Task: estimate the r²SCAN+D4 result for monoclinic Hg2OI (C2/m).
Answer: ΔE_f -0.3 eV per atom

Task: estimate the r²SCAN+rVV10 result for rhombohedral Bi2Ge7Te10 (R3m).
Answer: theoretical density 6.64 g/cm^3, energy above the convex hull of competing phases 46 meV/atom and cohesive energy (E_coh) 3.16 eV per atom

Q: What does r²SCAN+U give for orthorhombic LiCoPO4 (Cmcm)?
A: The theoretical density is 3.89 g/cm^3.

Task: estimate the r²SCAN+rVV10 result for tetragonal PbBiO2I (I4mm).
Answer: bulk modulus 52 GPa
In the lab, PbBiO2I (tetragonal Sillen X, I4/mmm) shows a bulk modulus of 43 GPa (powder, 300 K, high-pressure synchrotron XRD).

Task: estimate the PBEsol+DMFT at 600 K with U = 3.7 eV and J = 0.76 eV result for hexagonal MoCl3 (P63/mcm) (u: 3.7, j: 0.76, double counting: following, kelvin: 600).
Answer: spectral weight on magnetic ions normalised to the total at the poorer edge of the DMFT energy gap, assigned 0 if there is no gap or a broad band sets it 81 %

Task: estimate the PET-OMat, in a cluster expansion on structures that the potential relaxed and DFT didn't result for rhombohedral NdMgAg2 (R-3m) (pair: Mg Nd).
Answer: order–disorder transition temperature from an MLIP-based cluster expansion 2478 K, complete disordering temperature (MLIP-based cluster expansion) 2622 K, antisite fraction at 1000 K from an MLIP-based cluster expansion 0.2 % and E_ord (MLIP-CE) 65 meV/atom

Q: What does DFT (r2SCAN) give for AgBiO3 (R-3)?
A: The ΔE_f is -0.7 eV per atom.

Q: What does DFT (r2SCAN) give for hexagonal Nb2Ni3Ga (P63/mmc)?
A: The ΔE_f is -0.3 eV per atom.

Q: What does DFT (r2SCAN) give for cubic Rb2NaIrF6 (Fm-3m)?
A: The bulk modulus is 49 GPa.

Q: What does DFT (PBE) give for hexagonal ZrOS (P63mc)?
A: The ΔE_f is -2.3 eV per atom.

Q: What does hybrid DFT (HSE06) give for K2RhF6 (P-3m1)?
A: The theoretical minimum vertical gap between the valence and conduction bands is 2.36 eV.

Q: What does hybrid DFT (HSE06) give for CuSbCl (P-3m1)?
A: The theoretical bandgap energy is 1.4 eV.